DFT results

* kesterite SnZnCu2Se4: r²SCAN total magnetic moment per atom 0.00 Bohr magnetons per atom
* ZnNa2SiTe4 (C2): r²SCAN+rVV10 total magnetic moment per atom 0.00 Bohr magnetons per atom
* LuCuSi (P63/mmc): GGA-PBEsol total magnetic moment per atom 0.00 Bohr magnetons per atom
* AuAsSe (Cm): r²SCAN total magnetic moment per atom 0.00 Bohr magnetons per atom
* SnTlI3 (Cmcm): r²SCAN+rVV10 total magnetic moment per atom 0.00 Bohr magnetons per atom
* Pb2SBr2 (P-3m1): r²SCAN+rVV10 total magnetic moment per atom 0.00 Bohr magnetons per atom
* RhRuLi7 (P3m1): r²SCAN total magnetic moment per atom 0.00 Bohr magnetons per atom
* GaBaSbO (Cmcm): r²SCAN total magnetic moment per atom 0.00 Bohr magnetons per atom
* AuNaK (Fmmm): r²SCAN total magnetic moment per atom 0.00 Bohr magnetons per atom
* W2Au3Rb7O8 (P-3m1): r²SCAN+rVV10 total magnetic moment per atom 0.00 Bohr magnetons per atom
* Gd(OH)3 (P63/m): r²SCAN total magnetic moment per atom 0.00 Bohr magnetons per atom; vs measured: saturation moment per atom = 0.9986 μB (powder, in a saturating field, 2 K, SQUID magnetisation)
* TiCs2Ge3O9 (P6_3/m): r²SCAN+rVV10 total magnetic moment per atom 0.00 Bohr magnetons per atom
* CdPSeS2 (C2/m): rev-vdW-DF2 total magnetic moment per atom 0.00 Bohr magnetons per atom
* AuBiNa2Cl6 (R3): r²SCAN total magnetic moment per atom 0.00 Bohr magnetons per atom
* Ba4Nb10O25 (I-4): r²SCAN total magnetic moment per atom 0.00 Bohr magnetons per atom
* PbBa2O3 (P321): r²SCAN+rVV10 total magnetic moment per atom 0.00 Bohr magnetons per atom